First-principles data

Calculations on Ti₃Co₃Si₂Ge (space group P6̄) with PBEsol yield a volume of 12.8 Å³/atom.

With PET-OMAD-S (machine-learned potential), we obtain for ordered TaAs₀.₅P₀.₅ (space group Imm2) a volume of 16.3 Å³/atom.

With r²SCAN, we obtain for ordered Zn₀.₅Cd₀.₅Se₀.₅Te₀.₅ (space group Cm) a volume of 28.6 Å³/atom.

With SevenNet-l3i5 (machine-learned potential), we obtain for ordered In₀.₆₂₅Ga₀.₃₇₅P₀.₃₇₅Sb₀.₆₂₅ (space group Pm) a volume of 30.1 Å³/atom.

Calculations on ordered Ba₀.₅Sr₀.₅Zr₀.₅Ti₀.₅O₃ (space group F4̄3m) with SevenNet-0 (machine-learned potential) yield a volume of 13.8 Å³/atom.

With SevenNet-0 (machine-learned potential), we obtain for TaW₂N₃ (space group P6̄2c) a volume of 10.7 Å³/atom.

Calculations on rock salt magnesium monosulfide (space group Fm3̄m) with PBE yield a volume of 17.9 Å³/atom. In experiments on it, the volume is 17.61 Å³/atom (diffraction).

Calculations on rhombohedral sodium metaniobate (space group R3c) with WC yield a volume of 11.9 Å³/atom. Experiment gives NaNbO3 (R3c) a volume of 11.93 Å³/atom (84 K, diffraction).

Calculations on CdSn5O6 (space group Pm) with PBE+D3(BJ) yield a volume of 17.1 Å³/atom.

Calculations on hexagonal tungsten monocarbide with PET-MAD-S 1.6 (machine-learned potential) yield a volume of 10.5 Å³/atom. As measured, it has a volume of 10.38 Å³/atom (300 K, diffraction).

Calculations on Hf₂ZrS₆ (space group C2/m) with PET-OMat-S+D3(BJ) (machine-learned potential) yield a volume of 21.6 Å³/atom.

With PBE, we obtain for Sc₂Ni₂Sn (space group P4/mbm) a volume of 17.2 Å³/atom. In experiments on it, the volume is 17.00 Å³/atom (diffraction).

With r²SCAN, we obtain for Ga₄As₃N (space group P4̄3m) a volume of 19.4 Å³/atom.

Calculations on disilicon carbide (space group C222₁) with PET-OMAD-S (machine-learned potential) yield a volume of 12.1 Å³/atom.

With PBEsol, we obtain for ordered LaAl₀.₅Ga₀.₅O₃ (space group R3̄) a volume of 11.3 Å³/atom.

With PBE, we obtain for ordered In₀.₅Ga₀.₅AlO₃ (space group R3) a volume of 10.2 Å³/atom.

Calculations on ordered Ga₀.₅ScAl₀.₅BN₃ (space group Cm) with PET-OMAD-S+D3(BJ) (machine-learned potential) yield a volume of 9.8 Å³/atom.

Calculations on AgAl₃ (space group P2/c) with PET-OMAD-S (machine-learned potential) yield a volume of 16.3 Å³/atom.

With SevenNet-l3i5 (machine-learned potential), we obtain for CoNiSi₄ (space group I4₁/amd) a volume of 13.0 Å³/atom.

With PBE+D3, we obtain for Sb2GaAl2As5 (space group Cm) a volume of 26.2 Å³/atom.

Calculations on PbSrNb₂O₆ (space group I4̄2m) with SevenNet-0 (machine-learned potential) yield a volume of 13.7 Å³/atom.

With r2SCAN+rVV10, we obtain for TlSe-type thallium indium sulfide (space group I4/mcm) a volume of 25.3 Å³/atom. Experiment gives TlInS2 (P63/mmc) a volume of 23.43 Å³/atom (diffraction).

With LDA, we obtain for Janus SnSSe a volume of 23.1 Å³/atom.

With PBEsol, we obtain for Na2AgCu3Cl6 (space group P31m) a volume of 22.2 Å³/atom.